First-principles data

As₃CsO₁₂Zr₂ (R3̄c, rhombohedral) by r2SCAN+rVV10 -> conduction-band density of states effective mass 1.86 mₑ, hole density-of-states effective mass 9.90 mₑ, smallest splitting between the lowest and next conduction bands near the conduction band minimum 0.03 eV, lightest principal electron mass 2.06 mₑ, heaviest principal electron mass 2.53 mₑ, abs(E_c↑ − E_c↓) 0.00 eV
gallium(III) arsenate (C222₁, orthorhombic) by r2SCAN+rVV10 -> conduction-band density of states effective mass 0.44 mₑ, hole density-of-states effective mass 5.11 mₑ, smallest splitting between the lowest and next conduction bands near the conduction band minimum 2.63 eV, lightest principal electron mass 0.44 mₑ, heaviest principal electron mass 0.46 mₑ, abs(E_c↑ − E_c↓) 0.00 eV
GaLiMgO₃ (Cmc2₁, orthorhombic) by r2SCAN+rVV10 -> conduction-band density of states effective mass 0.38 mₑ, hole density-of-states effective mass 4.44 mₑ, smallest splitting between the lowest and next conduction bands near the conduction band minimum 2.04 eV, lightest principal electron mass 0.34 mₑ, heaviest principal electron mass 0.42 mₑ, abs(E_c↑ − E_c↓) 0.00 eV
AgNaO₄Sc₂ (P2/m, monoclinic) by r2SCAN+rVV10 -> conduction-band density of states effective mass 0.45 mₑ, hole density-of-states effective mass 1.23 mₑ, smallest splitting between the lowest and next conduction bands near the conduction band minimum 0.86 eV, lightest principal electron mass 0.39 mₑ, heaviest principal electron mass 0.52 mₑ, abs(E_c↑ − E_c↓) 0.00 eV
Ac₆O₁₂W (R3̄, rhombohedral) by r2SCAN+rVV10 -> conduction-band density of states effective mass 11.85 mₑ, hole density-of-states effective mass 13.56 mₑ, smallest splitting between the lowest and next conduction bands near the conduction band minimum 0.06 eV, lightest principal electron mass 6.78 mₑ, heaviest principal electron mass 7.83 mₑ, abs(E_c↑ − E_c↓) 0.00 eV
LiGaSe2 (Pna21) by r2SCAN+rVV10, without spin-orbit coupling, at 300 K -> conduction-band density of states effective mass 0.30 mₑ, hole density-of-states effective mass 1.09 mₑ
CsGaSe₂-mC16 by r2SCAN+rVV10, without spin-orbit coupling, at 300 K -> conduction-band density of states effective mass 1.41 mₑ, hole density-of-states effective mass 2.93 mₑ
Cl₂CsTbTe (P4/mbm, tetragonal) by r2SCAN+rVV10 -> conduction-band density of states effective mass 1.14 mₑ, hole density-of-states effective mass 1.15 mₑ, smallest splitting between the lowest and next conduction bands near the conduction band minimum 0.00 eV, lightest principal electron mass 0.25 mₑ, heaviest principal electron mass 0.85 mₑ, abs(E_c↑ − E_c↓) 0.00 eV
Al₂Cu₂S₃Te (C2, monoclinic) by DFT (r2SCAN) -> conduction-band density of states effective mass 0.28 mₑ, hole density-of-states effective mass 1.10 mₑ, smallest splitting between the lowest and next conduction bands near the conduction band minimum 0.97 eV, lightest principal electron mass 0.27 mₑ, heaviest principal electron mass 0.33 mₑ, abs(E_c↑ − E_c↓) 0.00 eV
FeNi₂₃O₃₀Zn₆ (Cm, monoclinic) by r2SCAN+U, without spin-orbit coupling, at 300 K -> conduction-band density of states effective mass 0.24 mₑ, hole density-of-states effective mass 12.77 mₑ
O₇PdPr₄ (C2/m, monoclinic) by r2SCAN+rVV10 -> conduction-band density of states effective mass 1.55 mₑ, hole density-of-states effective mass 5.99 mₑ, smallest splitting between the lowest and next conduction bands near the conduction band minimum 3.42 eV, lightest principal electron mass 0.20 mₑ, heaviest principal electron mass 19.13 mₑ, abs(E_c↑ − E_c↓) 0.00 eV
Ag2SnF6 (P-31m) by r2SCAN+rVV10 -> conduction-band density of states effective mass 0.47 mₑ, hole density-of-states effective mass 13.27 mₑ, lightest principal electron mass 0.47 mₑ, heaviest principal electron mass 0.48 mₑ, abs(E_c↑ − E_c↓) 0.00 eV, minimum energy spacing between the highest and second-highest valence bands near the band edge 0.00 eV
BiLa₂O₇Ta (Cmcm, orthorhombic) by r2SCAN+rVV10 -> conduction-band density of states effective mass 1.27 mₑ, hole density-of-states effective mass 1.79 mₑ, smallest splitting between the lowest and next conduction bands near the conduction band minimum 0.08 eV, lightest principal electron mass 0.42 mₑ, heaviest principal electron mass 2.70 mₑ, abs(E_c↑ − E_c↓) 0.00 eV
rubidium tellurite (P2₁/c, monoclinic) by r2SCAN+rVV10 -> conduction-band density of states effective mass 3.70 mₑ, hole density-of-states effective mass 5.99 mₑ, smallest splitting between the lowest and next conduction bands near the conduction band minimum 0.00 eV, lightest principal electron mass 1.24 mₑ, heaviest principal electron mass 4.74 mₑ, abs(E_c↑ − E_c↓) 0.00 eV
rocksalt burnt lime by DFT (r2SCAN) -> conduction-band density of states effective mass 1.34 mₑ, hole density-of-states effective mass 3.45 mₑ, smallest splitting between the lowest and next conduction bands near the conduction band minimum 4.42 eV, lightest principal electron mass 0.57 mₑ, heaviest principal electron mass 0.57 mₑ, abs(E_c↑ − E_c↓) 0.00 eV [expt.: CaO (phase not stated): electron mass = 0.68 m_e (700 to 800 K, polaron, Hall mobility)]
TiO2 (Pbcn) by r2SCAN, at 300 K -> conduction-band density of states effective mass 2.77 mₑ, hole density-of-states effective mass 3.16 mₑ
carborundum (Cmc2₁, orthorhombic) by DFT (r2SCAN) -> conduction-band density of states effective mass 0.66 mₑ, hole density-of-states effective mass 1.00 mₑ, smallest splitting between the lowest and next conduction bands near the conduction band minimum 0.15 eV, lightest principal electron mass 0.30 mₑ, heaviest principal electron mass 0.52 mₑ, abs(E_c↑ − E_c↓) 0.00 eV [expt.: SiC (phase not stated): electron mass = 0.6 m_e]
F₂GaH₂N (P2₁2₁2₁, orthorhombic) by DFT (r2SCAN) -> conduction-band density of states effective mass 0.48 mₑ, hole density-of-states effective mass 1.66 mₑ, smallest splitting between the lowest and next conduction bands near the conduction band minimum 2.15 eV, lightest principal electron mass 0.46 mₑ, heaviest principal electron mass 0.53 mₑ, abs(E_c↑ − E_c↓) 0.00 eV
O₄SbSc (I4₁md, tetragonal) by r2SCAN+rVV10 -> conduction-band density of states effective mass 0.37 mₑ, hole density-of-states effective mass 1.82 mₑ, smallest splitting between the lowest and next conduction bands near the conduction band minimum 1.71 eV, lightest principal electron mass 0.32 mₑ, heaviest principal electron mass 0.41 mₑ, abs(E_c↑ − E_c↓) 0.00 eV
chalcopyrite beryllium silicon nitride (I4̄2d, tetragonal) by DFT (r2SCAN) -> conduction-band density of states effective mass 0.39 mₑ, hole density-of-states effective mass 4.62 mₑ, smallest splitting between the lowest and next conduction bands near the conduction band minimum 0.00 eV, lightest principal electron mass 0.31 mₑ, heaviest principal electron mass 0.54 mₑ, abs(E_c↑ − E_c↓) 0.00 eV
strontium zincate (Pnma, orthorhombic) by r2SCAN, without spin-orbit coupling, at 300 K -> conduction-band density of states effective mass 0.34 mₑ, hole density-of-states effective mass 6.96 mₑ
FHMg₅O₅ (P3̄m1, trigonal) by r2SCAN+rVV10 -> conduction-band density of states effective mass 0.49 mₑ, hole density-of-states effective mass 3.69 mₑ, smallest splitting between the lowest and next conduction bands near the conduction band minimum 0.43 eV, lightest principal electron mass 0.47 mₑ, abs(E_c↑ − E_c↓) 0.00 eV, energy separation to the next conduction band at the CBM 0.43 eV
alpha-gallium sesquioxide (R3̄c, rhombohedral) by a calculation of effective masses (r2SCAN on HSE06's structure, without spin-orbit coupling) -> conduction-band density of states effective mass 0.25 mₑ, hole density-of-states effective mass 6.84 mₑ, ⟨m_h*⟩ 1.93 mₑ, smallest splitting between the lowest and next conduction bands near the conduction band minimum 3.86 eV, lightest principal electron mass 0.26 mₑ, heaviest principal electron mass 0.26 mₑ [expt.: Ga2O3 (alpha (corundum, rhombohedral), R-3c): electron mass = 0.316 m_e (film, along c, infrared ellipsometry)]
zinc selenate (Pnma, orthorhombic) by r2SCAN+rVV10 -> conduction-band density of states effective mass 0.43 mₑ, hole density-of-states effective mass 5.06 mₑ, smallest splitting between the lowest and next conduction bands near the conduction band minimum 1.67 eV, lightest principal electron mass 0.38 mₑ, heaviest principal electron mass 0.50 mₑ, abs(E_c↑ − E_c↓) 0.00 eV